With DFT-PBEsol, we obtain for ZrMn6Ge6 in P6/mmm a unit-cell parameter a of 5.047 angstrom and a c-axis length of 8.010 angstrom. As measured, it has a = 5.142, c = 8.104 Å (diffraction). Calculations on vanadium replacing Sn in Al2SnO5 in Cmcm (1/6 substitution) with r2SCANh (remark: doubtful) yield a calculated max. energy gap near EF of 2.225 eV. With TASK, we obtain for neutral Li at an interstitial site (Li_i) in In3Ga5Se6S2 in P3m1 (supercell size: 48 atoms) a calculated max. energy gap near EF of 1.863 eV and a calculated energy separation between the highest filled and lowest empty states of 0.000 eV. Calculations on GaAlSeS in P3m1 with DFT (r2SCAN) (remark: doubtful: it includes the strain energy of another functional's geometry) yield an E_f of -0.86 eV/atom. With PBEsol+DMFT, we obtain for Au substituting for Ga (2-fold site) in FeGa3 in P42/mnm (8.33% Au) a maximum long-time d-shell magnetic moment in the paramagnetic phase of 0.626 μ_B and a maximum equal-time d-shell moment of 1.774 μ_B. Calculations on a neutral missing Au atom (v_Au) (next to 11 Au, 1 Ba and 1 Zn) in BaAu11Zn in P-1 (supercell size: 26 atoms) with hybrid DFT (HSE06) yield an average DOS within approximately ±0.4 eV of the Fermi level of 0.232 states/eV per atom. Calculations on a neutral missing As atom (v_As) (4-fold site) in Sr2Pd4PAs3 in P-4m2 (supercell size: 40 atoms) with hybrid DFT (HSE06) yield an average DOS within approximately ±0.4 eV of the Fermi level of 0.410 states/eV per atom. With DFT (r2SCAN), we obtain for Ta3Mo2Fe(110) surface in P4/mmm (slab thickness = 6.7 Å) an average DOS within approximately ±0.2 eV of the Fermi level of 0.926 states/eV per atom and a spin polarization near EF of -5.43 %. With DFT-PBEsol, we obtain for Ta2W2Mo3P7 in P3m1 an average DOS within approximately ±0.4 eV of the Fermi level of 0.358 states/eV per atom. With PBEsol+DMFT, we obtain for Mn3Co4Si in I4/mmm a maximum long-time d-shell magnetic moment in the paramagnetic phase of 3.353 μ_B and a maximum equal-time d-shell moment of 3.552 μ_B. With r2SCAN+D3(BJ), we obtain for Te replacing Br (Te_Br) in Sc2S2BrI in Pmm2 (1/4 substitution) a calculated max. energy gap near EF of 0.910 eV and a calculated energy separation between the highest filled and lowest empty states of 0.643 eV. Calculations on Ge substituting for Al in InGaAlSb3 in Amm2 (1 in 4) with AM05 yield an average DOS within approximately ±0.4 eV of the Fermi level of 0.384 states/eV per atom. With r2SCAN+rVV10, we obtain for a neutral missing Si atom (v_Si) in Ba5InSi2 in I4/mcm (relative to the pure elements, supercell of 32 atoms) a ΔEf of 1.56 eV. With DFT (r2SCAN), we obtain for a (110) slab of BaGa2Al4 (thickness ≈ 9 Å, indices referred to the ordered cell, Si substituted for the outermost Ga) a WF of 3.87 eV. Calculations on Sn replacing Sb (Sn_Sb) in Zr5Ga2Sb in Fmmm (1/4 substitution) with BEEF-vdW yield a substitutional energy of 0.66 eV. Calculations on a neutral W-on-Ta antisite (next to 4 Mo, 4 Ta and 6 W) in Ta2W3Mo3 in Pmm2 (32-atom cell, from the pure elements) with DFT-PBEsol yield a ΔEf of 0.27 eV. Calculations on Zr2Ta3Si4(010) surface in P21/c (slab thickness = 10.2 Å) with vdW-DF3-opt1 (remark: doubtful: it includes the strain energy of another functional's geometry) yield a surface formation energy of 2.75 J m-2. Calculations on Ge2BiSb3Te8 in Cm with DFT (LDA) (remark: doubtful: it includes the strain energy of another functional's geometry) yield an E_f of -0.11 eV/atom. With hybrid DFT (HSE06), we obtain for Zr replacing Sc (Zr_Sc) in Sc2Se in P63/mmc (1/16 substitution) (remark: doubtful: the cell isn't fully relaxed) an average DOS within approximately ±0.4 eV of the Fermi level of 0.903 states/eV per atom. With hybrid DFT (HSE06), we obtain for Ta2W2Se7Te in Pm an average DOS within approximately ±0.4 eV of the Fermi level of 0.319 states/eV per atom. Calculations on MgPt3(111) surface in Pm-3m (slab thickness = 11.3 Å) with r2SCAN+D3(BJ)+SOC yield a calculated energy gap of 0.00 eV. With TASK, we obtain for SrCaNi3(11-20) surface in P3m1 (slab thickness = 8.0 Å) a WF of 2.48 eV. Calculations on neutral He at an interstitial site (He_i) in IrPt3Sb8 in R-3 (supercell size: 24 atoms) with DFT-PBEsol yield an average DOS within approximately ±0.4 eV of the Fermi level of 0.367 states/eV per atom. With hybrid DFT (HSE06), we obtain for CuAuSn(100) surface in I4/mmm (slab thickness = 8.2 Å) (remark: doubtful) an average DOS within approximately ±0.2 eV of the Fermi level of 0.289 states/eV per atom. With DFT (r2SCAN), we obtain for a (10-10) slab of Sc3IrGa2Al3 (thickness ≈ 12 Å, indices referred to the ordered cell, Sn substituted for the outermost Ga) (remark: doubtful: the average over energy may be far from the value at the Fermi level itself, and can even change the other way) an average DOS within approximately ±0.2 eV of the Fermi level of 0.625 states/eV per atom. With r2SCAN+SOC, we obtain for the (001) surface of RbCuTe3 in C2/c (7.7 Å film) a surface formation energy of 0.17 J m-2. With DFT (r2SCAN), we obtain for hieratite (K2SiF6) (remark: doubtful) a harmonic average of the effective mass of holes over crystal directions of 5.340 m₀. Calculations on LiAgAl2S4 in I-4 with hybrid DFT (HSE06) yield a modulus of rigidity (Hill average) of 23.95 GPa, an aggregate Young's modulus Y (VRH) of 62.91 GPa, an elastic constant C11 of 78.54 GPa, an elastic constant C12 of 41.40 GPa, an elastic constant C13 of 48.11 GPa and an elastic constant C33 of 73.58 GPa. With HISS, we obtain for In5As2Sb3(11-20) surface in R-3m (slab thickness = 6.1 Å) a WF of 4.35 eV. Calculations on neutral N at an interstitial site (N_i) in NbVB in I4/mmm (supercell size: 30 atoms) with vdW-DF3-opt1 yield an average DOS within approximately ±0.4 eV of the Fermi level of 0.414 states/eV per atom. With SG4, we obtain for InAl4As4Sb(11-20) surface in R3m (slab thickness = 4.1 Å) a calculated energy gap of 1.75 eV. Calculations on BaGaTaO5 in C2/c with hybrid DFT (HSE06) yield a calculated max. energy gap near EF of 5.033 eV and a calculated energy separation between the highest filled and lowest empty states of 5.033 eV.